Simulation summary

Sc5CdLu5SiO18 (space group Pc) by r2SCAN0 → ρ 6.80 g/cm3, formation energy ΔEcp relative to the most competing phases 100 meV atom⁻¹
Nb3Sb2Te5 (space group Pn-3m) by r2SCAN+rVV10 → magnetic moment per atom 0.00 μB/atom
AlGaLuGdO6(1 0 0) surface (space group P21) by band alignment (HSE06, as a correction to r2SCAN) (remark: a learned potential puts a cut that couldn't be used 0.15 J/m² lower) → barrier height for electron injection from GaN (HSE06) 2.64 eV, HSE06 hole injection barrier from GaN 0.87 eV, HSE06 barrier min(Φe, Φh) for injection from GaN at the most stable surface 0.87 eV
Al4Mg3O9 (space group P-1) by HSE06, of the electrons alone, at long wavelengths → n 1.698, birefringence 0.005
W3TaB4 (space group Pmm2) by r2SCAN → E_form -0.50 eV atom⁻¹
Mg2NiIr2Si (space group Cmcm) by r2SCAN → K0 176 GPa
YTbLi2Te4(0 0 1) surface (space group Cm) by r2SCAN+rVV10 → surface formation energy 0.44 J m-2
InAuZn2S4 (space group R-3m) by r2SCAN → E_form -0.76 eV atom⁻¹
TiIn7Sc7PbF48 (space group P1) by r2SCAN0 → E_form -3.59 eV atom⁻¹
RuNiTe4 (space group P21/c) by r2SCAN+rVV10 → shear modulus 63 GPa, elastic modulus (E) 151 GPa
Zn3RuMg2 (space group R-3m) by r2SCAN → mean atomic volume 15.7 Å³ per atom
Zr5Si6Se4 (space group P4/n) by r2SCAN → E_form -1.01 eV atom⁻¹
Ga4CoCsSb2 (space group P4/mmm) by r2SCAN → shear modulus 19 GPa, elastic modulus (E) 49 GPa
Hf2Re (space group Cmcm), (041) surface by r2SCAN → electron work function 3.77 eV
HfFeSi (space group Pnma), no spin by r2SCAN → computed E_gap 0.00 eV
VTc2Ge (space group Fm-3m), (211) surface by r2SCAN+rVV10 → electron work function 4.40 eV
HfZrC2 (space group R-3m) by r2SCAN → ρ 9.54 g/cm3, formation energy ΔEcp relative to the most competing phases 3 meV atom⁻¹, E_coh 7.88 eV atom⁻¹, density of states at the Fermi level 0.12 per eV per atom
tantalum(V) oxide (space group Pmmn) by r2SCAN → mean atomic volume 13.8 Å³ per atom; vs observed: Ta2O5 (Pmmm): volume 12.73 Å³/atom (diffraction)
LiCu3 (space group Pm-3m) by r2SCAN → mean atomic volume 11.5 Å³ per atom
Ti5N2 (space group C2/c), (310) surface by r2SCAN → surface formation energy 2.45 J m-2
BiAsO3 (space group P21/c) by HSE06 → computed smallest direct band-gap energy Eg,dir 4.27 eV, computed E_gap with SO coupling 3.72 eV
PdZrAs (space group Pmmn) by r2SCAN → E_form -1.00 eV atom⁻¹
BaCdSiTe4 (space group I222) by r2SCAN+rVV10 → ρ 5.26 g/cm3, formation energy ΔEcp relative to the most competing phases 12 meV atom⁻¹, E_coh 3.44 eV atom⁻¹
RhAuAl2 (space group Cmme), (001) surface by r2SCAN → surface formation energy 1.67 J m-2
Sc2Sr2O5 (space group C2/m) by derived from the study of a defect (r2SCAN, against HSE06's band edges), and from the study of self-trapping (r2SCAN, with the carrier's self-interaction removed) → energy to replace an electron hole with H⁺ -0.99 eV
AlTeI (space group Pnma) by r2SCAN → ρ 4.15 g/cm3, formation energy ΔEcp relative to the most competing phases -28 meV atom⁻¹, E_coh 3.06 eV atom⁻¹
NiBa2H4 (space group Pnma), neutral point defect V_Ba by r2SCAN+rVV10 → change in net spin moment caused by a single vacancy 2 Bohr magnetons
AlBeScC2 (space group P3m1) by r2SCAN → K0 183 GPa
MoZrN2(10-15) surface (space group P63/mmc) by r2SCAN → electron work function 3.72 eV
Sr4Sb2Te (space group I-42d), neutral point defect V_Te, tellurium-rich environment by r2SCAN+rVV10 → formation enthalpy 4.59 eV
BiO5As (space group C2/c) by r2SCAN+rVV10 → E_form -1.07 eV atom⁻¹
GaCo3Fe2(11-20) surface (space group P-3m1) by r2SCAN → electron work function 4.78 eV